Calculated properties

- Pb₄ZnS₃Se₂ [#107]: PET-OMat-S (machine-learned potential) energy of formation -0.49 eV per atom
- Cu₃AlTe₄ [#121], +1% axial strain in the [001] direction: PET-OMAD-S (machine-learned potential) volume 25.8 Å³ per atom
- NbPd₂ [#71], P = 12 GPa: SevenNet-l3i5 (machine-learned potential) volume 15.2 Å³ per atom
- 1T-MoSe₂: vdW-DF-C09 density of states within about 0.2 eV of the Fermi level 0.399 states/eV per atom, mean Fermi velocity 3.740 10⁵ m/s
- BaLaSn2O6 [P4/mmm]: HSE06 (remark: doubtful) density of states within about 0.2 eV of the Fermi level 0.089 states/eV per atom
- SrCdO₂ [#123]: MACE-MPA-0 (machine-learned potential) elastic constant C44 55.73 GPa, Poisson's ratio (Hill average) 0.257, longitudinal speed of sound in a polycrystal 5.312 km/s, transverse speed of sound in a polycrystal 3.038 km/s, elastic Debye temperature 402.4 K
- TaRh₃ [#194], with the lattice vectors of TaCo₃: r2SCAN mean distance to the nearest neighbour 2.528 Å, mean distance from the Rh site to its 12 nearest neighbours 2.543 Å
- ScMn₂In₄ [#139]: r2SCAN+rVV10 energy of formation -0.16 eV per atom
- Ta₃Ru₄Cu [#47], [001] axis strained by +2%, remaining dimensions unchanged: r2SCAN density of states within about 0.2 eV of the Fermi level 0.282 states/eV per atom, energy relative to the unstrained cell 6.726 meV/atom, uniaxial stress, positive in tension 7.236 GPa
- Mn [P63/mmc], at 10 GPa, started as P63/mmc: PBEsol+SOC density of states within about 0.2 eV of the Fermi level 1.294 states/eV per atom
- CuAlSiO₄ [#82]: PBEsol computed band gap 0.79 eV
- Pd₃InSn₂ [#187], P = 4 GPa: SOGGA11 volume 20.2 Å³ per atom
- PtS₂ [#166], P = 2 GPa: r2SCAN+D3(BJ) computed band gap 1.26 eV [observed: PtS2 (P-3m1) at ambient pressure: band gap 0.95 eV (layer-type structure)]
- Pb₂SnHg₂Se₅ [#107]: r2SCAN density of states within about 0.2 eV of the Fermi level 0.210 states/eV per atom
- Rh2CoBi [I4/mmm], spins up-up-down: HSE06 density of states within about 0.4 eV of the Fermi level 0.286 states/eV per atom, spin polarisation near the Fermi level -3.59 %, largest spin moment on one atom 2.372 μB
- tetragonal WB: PET-OMat-S (machine-learned potential) volume 10.5 Å³ per atom [observed: volume 10.27 Å³/atom (diffraction)]
- CdZnSe₂ [#33], with the lattice vectors of CdZnS₂: HSE06 computed band gap 2.41 eV [observed: unstrained CdZnSe2 (alloy, F-43m): band gap 2.1 eV (experimental value quoted from Adachi's 2009 compilation)]
- Lu₂Ni₂O₇ [#227]: r2SCAN elastic constant C44 131.1 GPa, transverse speed of sound in a polycrystal 3.841 km/s, elastic Debye temperature 583.5 K
- Ag₂TeBr₆ [#148]: MACE-MPA-0+D3(BJ) (machine-learned potential) energy of formation -0.62 eV per atom
- InMgSb [#160], (0001) biaxial strain, ε = -2.4%: r2SCAN lattice constant a 4.340 Å, lattice constant c 29.84 Å, density 5.340 g/cm³, mean distance to the nearest neighbour 2.941 Å, shortest distance from Sb to its first shell of neighbours 2.916 Å, longest distance from Sb to its first shell of neighbours 3.297 Å
- Cr₅NiSe₈ [#10], with the lattice vectors of Cr₅NiS₈: PBEsol+DMFT computed band gap 0.00 eV
- Co4RhNiAl6 [Imm2], -0.5% uniaxial strain along [001]: PBEsol density of states within about 0.4 eV of the Fermi level 0.515 states/eV per atom, spin polarisation near the Fermi level 6.93 %, largest spin moment on one atom 0.220 μB, energy relative to the unstrained cell 0.194 meV/atom, uniaxial stress, positive in tension -1.163 GPa
- ZnGa₅ [#65]: SevenNet-0 (machine-learned potential) (remark: doubtful: it relaxed to a cell whose proportions differ from the given one's by over 8%; without LO-TO splitting) top optical phonon 114 cm⁻¹
- BaPtSn [P213]: WC (remark: doubtful: it includes the strain energy of another functional's geometry) energy of formation -0.85 eV per atom